| compound | space group | system | theory | remark | result | measured |
|---|---|---|---|---|---|---|
| AlB2-type terbium diboride | - | (11$\bar{2}$0) surface plane, 8.0 Å thick film | DFT-PBEsol | - | average DOS within approximately ±0.2 eV of the Fermi level 1.980 states/eV per atom; spin polarization near the Fermi level -82.07 %; max. atomic spin moment m$_{s}$ 6.058 μ_B | - |
| HgAg$_{2}$GeS$_{2}$Se$_{2}$ | Fmm2 | Bi$_{Se}$ defect, 1 out of 8 | MACE-MPA-0+D3(BJ) (machine-learned potential) | - | substitutional energy 0.90 eV | - |
| Zr-Ti-Rh compound Zr$_{2}$TiRh$_{3}$ | Immm | (001) surface plane, 7.3 Å thick film | DFT-PBEsol | - | average DOS within approximately ±0.2 eV of the Fermi level 0.684 states/eV per atom | - |
| Hf3Zr5N8 | R-3m | Ti substituting for Zr (site 3 of 3), 1 in 10 | SOGGA | doubtful: it includes the strain energy of another functional's geometry | substitutional energy 0.43 eV | - |
| zinc-blende CdSe | F-43m | (110) surface, 10.8 Å film | DFT-r2SCAN | - | surface formation energy 0.37 J/m2 | - |
| Tl$_{3}$Rb$_{6}$As$_{2}$P | C2 | - | DFT-r2SCAN | - | harmonic mean of the directional hole effective masses 0.770 m0; Voigt–Reuss–Hill shear modulus 7.05 GPa; polycrystalline Young's modulus (Hill) 18.46 GPa; excess enthalpy over a mechanical mixture of Amm2 Rb$_{2}$TlAs and Amm2 Rb$_{2}$TlP 0.190 meV atom⁻¹; Poisson's ratio (Voigt–Reuss–Hill average) 0.308; polycrystalline longitudinal elastic wave velocity v$_{l}$ 2.356 km/s | - |
| zinc germanium phosphide | C2 | - | DFT-PBEsol | - | Voigt–Reuss–Hill shear modulus 50.71 GPa; polycrystalline Young's modulus (Hill) 126.6 GPa; Poisson's ratio (Voigt–Reuss–Hill average) 0.248; polycrystalline longitudinal elastic wave velocity v$_{l}$ 5.988 km/s; transverse elastic wave velocity in the polycrystal 3.466 km/s; θ$_{D}$ from the mean sound velocity 424.3 K | ZnGeP2 (tetragonal, I-42d): Debye temperature = 428 K (single crystal) |
| tungsten aluminum oxide (WAlO$_{4}$) | C2/m | Mo$_{Al}$ defect, 1 out of 8 | DFT-r2SCAN | doubtful: the cells may differ in a second way, such as a distortion that only some of them made, so their differences needn't come from the stated change | theoretical maximum bandgap in the neighbourhood of the Fermi energy 0.351 eV; theoretical gap between the highest occupied and lowest unoccupied levels 0.232 eV | - |
| Au$_{2}$Ni$_{2}$Co$_{2}$Mn$_{2}$N | Fmmm | - | PBEsol+SOC | - | theoretical energy band gap 0.00 eV | - |
| Ga$_{3}$As$_{2}$Sb | Cmc2$_{1}$ | (110) surface plane, 12.1 Å thick film | DFT (LDA) | - | theoretical E$_{g}$^dir 0.830 eV | - |
| HfZrTaS6 | P312 | sheet, 1 layer | rVV10 | - | E$_{vac}$ − E$_{F}$ 5.38 eV | - |
| Hf-Pd-Ni-Al compound HfPdNiAl | P$\bar{3}$m1 | (11$\bar{2}$0) surface plane, 10.4 Å thick film | r2SCAN+rVV10 | - | surface formation energy 2.29 J/m2 | - |
| potassium gallium hydride (KGaH$_{2}$) | Cmcm | (001) surface plane, 4.5 Å thick film | DFT-r2SCAN | - | surface formation energy 0.43 J/m2 | - |
| strontium rhodium bismuth antimonide (Sr$_{2}$Rh$_{4}$BiSb$_{3}$) | C222 | As$_{Sb}$ defect (5-fold site), 1 out of 9 | DFT-r2SCAN | - | substitutional energy -0.05 eV | - |
| Au-Cu compound AuCu | R$\bar{3}$m | - | EAM (force field) | doubtful: it relaxed to a cell whose proportions differ from the given one's by over 8% | atomic volume 13.9 Å3/atom | AuCu (P4/mmm): volume = 14.39 Å³/atom (diffraction) |
| magnesium nickel phosphide (MgNi$_{2}$P$_{2}$) | I4/mmm | (100) surface plane, 9.6 Å thick film | DFT-r2SCAN | doubtful | average DOS within approximately ±0.2 eV of the Fermi level 0.462 states/eV per atom | - |